r²SCAN gives W2SiO6 (space group Fddd) a magnetic moment of 0.00 μ_B/atom.
r²SCAN predicts that Fe2Al3Si (space group Fd-3m) has a V/N of 12.8 Å3/atom.
r²SCAN gives Ni<sub>2</sub>Pd<sub>2</sub>Au (space group P-3) a V/N of 13.8 Å3/atom.
r²SCAN predicts that Ca<sub>5</sub>VP<sub>4</sub> (space group Pmc2<sub>1</sub>) has a magnetic moment of 0.00 μ_B/atom.
HSE gives Cs<sub>3</sub>CoFe<sub>3</sub>O<sub>8</sub> (space group P3m1) a heat of formation of -1.56 eV/atom.
When MgF2 (P42/mnm) is measured, the band gap is 12.2 eV. r²SCAN gives fluorite-type magnesium difluoride a calculated E<sub>gap</sub> of 7.34 eV.
r2SCANh gives diberyllium carbide (space group P6<sub>3</sub>/mmc) a calculated E<sub>gap</sub> of 2.05 eV.
r²SCAN predicts that BaCu<sub>8</sub>Te<sub>6</sub>S (space group Pm-3) has a crystal density of 6.91 g/cm3, a cohesive energy (E<sub>coh</sub>) of 3.41 eV/atom and a DOS(E<sub>F</sub>) of 0.241 per eV per atom.
GGA-PBEsol predicts that the (110) surface of TiPd2Zn (space group Fm-3m) has a surface formation energy of 1.68 J m-2.
In the lab, Bi2Ga4O9 (Pbam) shows a volume of 12.96 Å³/atom (diffraction). r2SCANh predicts that Bi<sub>2</sub>Ga<sub>4</sub>O<sub>9</sub> (space group Pbam) has a V/N of 12.9 Å3/atom.
r²SCAN gives Fe2Al2Si3 (space group P-1) a crystal density of 4.10 g/cm3, an energy relative to competing phases of 57 meV per atom and a cohesive energy (E<sub>coh</sub>) of 4.56 eV/atom.
r²SCAN gives the (01-11) surface of MnRu2Al3 (space group P-3m1) an electron work function of 4.27 eV.
r²SCAN gives Sc(AsF<sub>6</sub>)F<sub>2</sub> (space group P2<sub>1</sub>2<sub>1</sub>2<sub>1</sub>) a heat of formation of -3.03 eV/atom.
r²SCAN predicts that TaNb<sub>2</sub>O<sub>5</sub> (space group P-1) (remark: the magnetic order is undecided) has a magnetic moment of 0.02 μ_B/atom.
r2SCAN+U predicts that Gd<sub>2</sub>Ni<sub>2</sub>O<sub>5</sub> (space group Pbam) has a largest site-resolved magnetic moment of 6.89 Bohr magnetons, a magnetization of 0.00 T and an E(lowest non-FM order) − E(FM) of -53.4 meV per magnetic atom.
r2SCAN+rVV10 predicts that CaLaThB<sub>3</sub>N<sub>6</sub> (space group P-1) has a heat of formation of -1.59 eV/atom.